DFT results

[GGA-PBEsol] C₅H₁₀N₂S₂ [C2/c, monoclinic] (remark: doubtful: it includes the strain energy of another functional's geometry): energy of formation = -0.1 eV/atom
[SCAN+rVV10] CGe₃PbSi₃ [P3m1, trigonal]: energy of formation = 0.3 eV/atom
[BEEF-vdW] Al₅Sr₂Zn₃ [P4̄m2, tetragonal]: energy of formation = -0.2 eV/atom
[GGA-PBEsol] CdGe₂MgRh₈Zn₄ [I4/mmm, tetragonal]: energy of formation = -0.5 eV/atom
[r2SCAN meta-GGA] Ga₃GeRh₄ [R3, rhombohedral]: energy of formation = -0.7 eV/atom
[GGA-PBEsol] BiCa₂I [R3̄m, rhombohedral]: energy of formation = -1.2 eV/atom
[rev-vdW-DF2] Hf2Sn3S10 [P-3m1]: energy of formation = -1.0 eV/atom
[revTPSS] As₈Ge₅Zr [I4̄, tetragonal] (remark: doubtful: it includes the strain energy of another functional's geometry): energy of formation = 0.0 eV/atom
[HSE06 hybrid DFT] Be₃Cd₅S₇Te [Cm, monoclinic]: energy of formation = -0.8 eV/atom
[GGA-PBEsol] Sc5Co4Cu [P4/mmm]: energy of formation = -0.4 eV/atom
[HSE06 hybrid DFT] Ir₅Ti [F4̄3m, cubic] (remark: doubtful: it includes the strain energy of another functional's geometry): energy of formation = 0.1 eV/atom
[r2SCAN+D3(BJ)] C14H12F4I2N2 [P21/c]: energy of formation = -0.3 eV/atom
[GGA-PBEsol] RbCdCl2Br [P4/mmm]: energy of formation = -1.4 eV/atom
[HSE06 hybrid DFT] In₃Ni₄Y₂ [P3̄m1, trigonal] (remark: doubtful: it includes the strain energy of another functional's geometry): energy of formation = -0.4 eV/atom
[rMS-RPBEl] S₅SeZr₃ [R3, rhombohedral] (remark: doubtful: it includes the strain energy of another functional's geometry): energy of formation = -1.5 eV/atom
[PET-OMat-S (machine-learned potential)] ordered In₀.₂₅Ga₀.₇₅N [Pmm2, orthorhombic]: energy of formation = -0.3 eV/atom
[SG4] In₂Se₄Sn [R3m, rhombohedral], R3m site ordering, fraction of unlike pairs = 30% (remark: doubtful: it includes the strain energy of another functional's geometry): energy of formation = -0.5 eV/atom
[GGA-PBEsol] B₂F₂O₃Sn [P31m, trigonal]: energy of formation = -2.4 eV/atom
[r2SCAN meta-GGA] Co₄Fe₅Ni [P4/mmm, tetragonal] (remark: doubtful: it includes the strain energy of another functional's geometry): energy of formation = -0.2 eV/atom
[GGA-PBEsol] Fe₂Mn₅Ni₃ [P4/mmm, tetragonal]: energy of formation = 0.1 eV/atom
[SCAN+rVV10] Br₄GePb [P2/m, monoclinic]: energy of formation = -0.9 eV/atom
[PET-OMat-S (machine-learned potential)] Cu₂NiSn [R3m, rhombohedral]: energy of formation = 0.0 eV/atom; vs lab value: Cu2NiSn (alloy, Fm-3m): formation enthalpy = -56.39 kJ/mol (298 K, tin solution drop calorimetry)
[DFT-LDA] La2AsSe [Fmmm] (remark: doubtful: it includes the strain energy of another functional's geometry): energy of formation = -1.8 eV/atom
[MS0] MnGeTe4 [C2/m] (remark: doubtful: it includes the strain energy of another functional's geometry): energy of formation = -0.1 eV/atom
[DFT-LDA] Nb₂Sn₃Te₁₀ [P3̄m1, trigonal] (remark: doubtful: it includes the strain energy of another functional's geometry): energy of formation = -0.1 eV/atom
[GGA-PBEsol] O₆ScY₃ [R3̄, rhombohedral]: energy of formation = -3.7 eV/atom
[PET-OMAD-S (machine-learned potential)] MgPb₃Se₄ [R3̄m, rhombohedral]: energy of formation = -0.7 eV/atom
[PET-MAD-S 1.6 (machine-learned potential)] As₂Cu₂PbSr [P3̄m1, trigonal]: energy of formation = -0.5 eV/atom
[GGA-PBEsol] Fe₈MnNiPd₂ [Pmm2, orthorhombic] (remark: doubtful): energy of formation = 0.1 eV/atom
[DFT-LDA] In₆SnSr₂ [P3̄m1, trigonal]: energy of formation = -0.4 eV/atom
[DFT-LDA] Cl₄MnRb₂ [I4/mmm, tetragonal]: energy of formation = -1.7 eV/atom
[r2SCAN+SOC] AsGa₇Sb₆ [I4̄m2, tetragonal] (remark: doubtful: it includes the strain energy of another functional's geometry): energy of formation = -0.2 eV/atom